DFT results

## CuPdIr2B2 [No. 9]
PET-MAD-S 1.6 (machine-learned potential) results
cell volume per atom: 12.0 Å^3/atom

## α-GeSe [Pnma], sheet, 3 layers
rev-vdW-DF2 results
remark: doubtful
cleavage energy Ecl: 0.46 J/m²

## ZrSiC2 [R3m], (11-20) surface, 6.6 Å film
HSE06 results
theoretical smallest direct gap: 1.619 eV

## Sn2HfS5Se [No. 8], freestanding sheet, layer count 2
rev-vdW-DF2 results
remark: doubtful
electron affinity (EA): 5.69 eV

## TaSiC2 [No. 156], niobium substituting for tantalum (site 1 of 2), 1/8 substitution
vdW-DF-cx results
remark: doubtful: it includes the strain energy of another functional's geometry
substitutional energy: 0.10 eV

## ZrSiO4(100) surface [No. 119], 3.7-Å-thick slab
PET-OMat-S (machine-learned potential) results
surface energy: 0.57 J/m²

## L10 PtFe
PBEsol results
electronic DOS in a window of about ±0.4 eV centered on the Fermi energy: 0.775 states/eV per atom
DOS spin polarization near EF: -32.54 %
highest spin moment of any atom: 2.872 μB
experimental value: ordered moment = 2.8 μB (for Fe, by neutron diffraction, on a bulk sample)

## Nb2CN [No. 166], neutral vacant niobium site, supercell size: 28 atoms, reference: pure elements
PBEsol results
remark: doubtful: it includes the strain energy of another functional's geometry
ΔEf: 2.76 eV